{"compound": "PtGe", "space_group": "P-3m1", "measured": "PtGe (Pnma): volume = 16.08 Å³/atom (diffraction)", "method": "DFT (r2SCAN)", "volume [Å³/atom]": 20}
{"compound": "orthorhombic TaOTe", "space_group": "Pmn2_1, #31", "method": "DFT-PBEsol", "volume [Å³/atom]": 18}